Compound, Space group, System, Method, Remark, Result, experiment
zinc-blende GaP, F-43m, -, PBEsol+D3(BJ), -, computed band gap 1.48 eV, band gap 2.2 eV
Ba6Sr2CaZn3, Cmm2, -, WC, -, density of states within about 0.4 eV of the Fermi level 1.196 states/eV per atom, -
Ba₂LaNbO₆, "R-3, rhombohedral", -, HSE06 hybrid DFT, -, computed band gap 4.68 eV, -
Zr₃N₄, "C2/m, monoclinic", -, HSE06 hybrid DFT, -, computed band gap 1.74 eV, "Zr3N4 (cubic (c-Zr3N4), I-43d): band gap 1.6 eV"
SiSe₂, "Ibam, orthorhombic", at a pressure of 2 GPa, r²SCAN+D3(BJ), -, volume 25.1 Å³/atom, SiSe2 (Ibam) at ambient pressure: volume 28.28 Å³/atom (diffraction)
MAX-phase Ti₂AlN, -, biaxially strained by +0.5% in the (0001) plane, HSE06 hybrid DFT, without LO-TO splitting, highest zone-center phonon frequency 610 cm-1, -
NaInCl₄, "I-4, tetragonal", -, DFT (PBEsol), without LO-TO splitting, highest zone-center phonon frequency 318 cm-1, -
KAuS, "Cmcm, orthorhombic", -, r²SCAN0, -, computed band gap 3.98 eV, -
Pd₅Sn₇, "I4mm, tetragonal", -, r2SCAN meta-GGA, -, lattice constant a 8.745 Å; lattice constant c 6.615 Å; density 8.948 g/cm³; mean distance to the nearest neighbour 2.693 Å; shortest distance from Pd to its first shell of neighbours 2.571 Å; longest distance from Pd to its first shell of neighbours 3.134 Å, -
Hf₃NbN₄, "Pmm2, orthorhombic", -, DFT (PBEsol), -, lowest optical phonon at the zone centre (negative if imaginary) 102.7 cm⁻¹; electron-phonon coupling constant λ 0.670; electrons' mean free path at 300 K 2.630 nm, -
HgGaAlTeS₂Se, "P1, triclinic", -, r2SCAN meta-GGA, -, formation energy -0.70 eV/atom, -
CaOsRuO₆, "P312, trigonal", -, MACE-MPA-0 (machine-learned potential), -, volume 13.3 Å³/atom, -
ZnCu₄S₄Te, "I-4, tetragonal", -, DFT (PBEsol), -, lowest optical phonon at the zone centre (negative if imaginary) 65.41 cm⁻¹, -
CaInAlCl4F2, C2, -, r²SCAN+rVV10, -, formation energy -2.48 eV/atom, -
BePbZn₂S₄, "I-42m, tetragonal", keeping the BeHgZn₂S₄ lattice, B3LYP+SOC, -, computed band gap 1.86 eV, -
ordered In₀.₇₅Al₀.₂₅Bi, "Pm, monoclinic", -, r²SCAN+SOC, -, volume 37.1 Å³/atom, -
La₄CuIn₃, "Pmm2, orthorhombic", +0.5% uniaxial deformation along [010], r2SCAN meta-GGA, -, lowest optical phonon at the zone centre (negative if imaginary) 24.43 cm⁻¹, -
LiZn₂AlS₄, "I-42m, tetragonal", -, TM, -, hole mass (harmonic mean over directions) 0.552 m_e, -
Ba₂HFBr₂, "P-4m2, tetragonal", -, DFT (PBEsol), -, lowest optical phonon at the zone centre (negative if imaginary) 73.23 cm⁻¹; mean electronic relative permittivity 3.782; long-wavelength refractive index (mean over directions) 1.945; birefringence (extraordinary less ordinary index) -0.004, -
TiZn₂Sb, "P4/mmm, tetragonal", -, BLYP, -, density of states within about 0.2 eV of the Fermi level 0.776 states/eV per atom, -
ZrV2Al2, P4/mbm, -, HSE06 hybrid DFT, -, computed band gap 0.00 eV, -
AgCu2AuSn2, I4mm, +3.6% shear strain between [110] and [001], r²SCAN+SOC, -, density of states within about 0.2 eV of the Fermi level 0.303 states/eV per atom, -
MgIn2, R32, -, r²SCAN+rVV10, doubtful: it includes the strain energy of another functional's geometry, formation energy -0.05 eV/atom, -
Fe₃GaSi₂, "P6/mmm, hexagonal", -, r2SCAN meta-GGA, -, formation energy -0.21 eV/atom, -